{"compound": "tetragonal MnZn₃", "space_group": "P4/mmm", "system": "(001) in-plane biaxial strain of +1.6%, no out-of-plane cell relaxation", "method": "PBEsol", "average nearest-neighbor distance [angstrom]": 2.639, "minimum first-shell coordination distance d_min of Mn [angstrom]": 2.639, "maximum distance from Mn to its first-shell neighbors [angstrom]": 2.728}
{"compound": "rhombohedral MgZnO₂", "space_group": "R3̄m", "system": "uniaxial ε_[11̄00] = +2%, ε⊥ = 0", "method": "PBE", "lowest q = 0 optical phonon frequency ν_opt (minus sign if imaginary) [cm^-1]": 159.9}
{"compound": "GeSb", "space_group": "Fm-3m", "system": "+1% biaxial strain in the (001) plane", "method": "RPBE+SOC", "average Fermi velocity [10⁵ m/s]": 13.52}
{"compound": "monoclinic Cu₂Al₂SSe₃", "space_group": "C2", "method": "r2SCAN", "calculated energy band gap [eV]": 1.48}
{"compound": "trigonal CrTiNbN₃", "space_group": "P3m1", "method": "PET-OMat-S (machine-learned potential)", "bulk modulus B [GPa]": 262}
{"compound": "orthorhombic Ba₂OI₂", "space_group": "Ibam", "system": "-1.5% (001) biaxial strain", "method": "PET-MAD-S 1.6 (machine-learned potential)", "E_strain [meV per atom]": 2.567, "mean in-plane stress σ∥ (positive = tensile) [GPa]": -0.779}
{"compound": "orthorhombic SiGe₇", "space_group": "Pmm2", "system": "-1% (100) biaxial strain", "method": "PBE", "a-axis lattice constant [angstrom]": 4.072, "lattice parameter b [angstrom]": 8.039, "c-axis length [angstrom]": 5.648, "crystallographic density Dx [g/cc]": 4.818, "average nearest-neighbor distance [angstrom]": 2.450, "minimum first-shell coordination distance d_min of Ge [angstrom]": 2.421}
{"compound": "hexagonal WPCl", "space_group": "P6̄m2", "method": "LDA", "remark": "without LO-TO splitting", "highest Γ-point phonon frequency [cm^-1]": 351}
{"compound": "orthorhombic Fe₃PtB₄", "space_group": "Imm2", "method": "MACE-MPA-0 (machine-learned potential)", "remark": "doubtful: it relaxed to a cell whose proportions differ from the given one's by over 8%", "lowest q = 0 optical phonon frequency ν_opt (minus sign if imaginary) [cm^-1]": 59.98}
{"compound": "pyrochlore Bi₂Sn₂O₇", "system": "+3% (001) biaxial strain", "method": "PBEsol", "hole effective mass (harmonic mean over directions) [m_0]": 2.682, "mean in-plane stress σ∥ (positive = tensile) [GPa]": 8.010}
{"compound": "tetragonal NbZrC₂", "space_group": "P4/mmm", "method": "PET-MAD-S 1.6 (machine-learned potential)", "cell volume per atom [Å³ per atom]": 12.1}
{"compound": "hexagonal Ag₂GaBSi₂", "space_group": "P6̄m2", "method": "PBEsol", "crystallographic density Dx [g/cc]": 6.078, "average nearest-neighbor distance [angstrom]": 2.410, "a-axis lattice constant [angstrom]": 3.797, "c-axis length [angstrom]": 7.711, "mean distance between the silver site and the 13 closest atoms [angstrom]": 2.975}
{"compound": "tetragonal B₄SbAs₂P", "space_group": "P4̄2m", "method": "PBEsol", "hole effective mass (harmonic mean over directions) [m_0]": 0.239}
{"compound": "orthorhombic Fe₂CoPd", "space_group": "Pmmm", "method": "PBEsol", "cell volume per atom [Å³ per atom]": 12.1}
{"compound": "monoclinic Ga₆AlN₂As₅", "space_group": "Cm", "method": "GFN1-xTB (tight binding)", "remark": "without LO-TO splitting", "highest Γ-point phonon frequency [cm^-1]": 493}
{"compound": "Ni2MnHg", "space_group": "Fm-3m", "system": "on the lattice of Ni2MnIn", "method": "PBEsol", "remark": "without LO-TO splitting", "highest Γ-point phonon frequency [cm^-1]": 230}
{"compound": "cubic perovskite SrNbO₃", "method": "PET-OMAD-S (machine-learned potential)", "cell volume per atom [Å³ per atom]": 13.0, "observed": "SrNbO3 (Pnma): volume 13.07 Å³/atom (diffraction)"}
{"compound": "orthorhombic TaMo₂", "space_group": "Fmmm", "system": "+0.75% (001) biaxial strain", "method": "LDA", "calculated energy band gap [eV]": 0.00}
{"compound": "orthorhombic Pb₂ScNbO₆", "space_group": "Amm2", "method": "PBEsol", "speed of sound (shear waves, polycrystal) [km s⁻¹]": 2.493, "θD from the mean sound velocity [K]": 346.5}
{"compound": "tetragonal Sr₂ScTaO₆", "space_group": "P4/mmm", "system": "sheared by +1.8% between the [110] and [001] axes", "method": "LDA", "remark": "doubtful", "electron effective mass [m_0]": 0.40}
{"compound": "rock-salt GaP", "space_group": "Fm-3m", "method": "PET-MAD-S 1.6 (machine-learned potential)", "ΔHf [eV per atom]": -0.03, "observed": "GaP (cubic, F-43m): formation enthalpy -102.5 kJ/mol (298 K)"}
{"compound": "AlCl3", "system": "sheet, -1% biaxial strain in its plane", "method": "HSE06@PBE", "electron affinity [eV]": 1.74}
{"compound": "monoclinic MoReS₂Te₂", "space_group": "Pm", "system": "P = 2 GPa", "method": "PBE+D3(BJ)", "maximum distance from Re to its first-shell neighbors [angstrom]": 2.839, "ΔV/V [%]": -3.568}
{"compound": "Zr3Ti3Hg2", "space_group": "R32", "method": "LDA", "lowest q = 0 optical phonon frequency ν_opt (minus sign if imaginary) [cm^-1]": 86.58}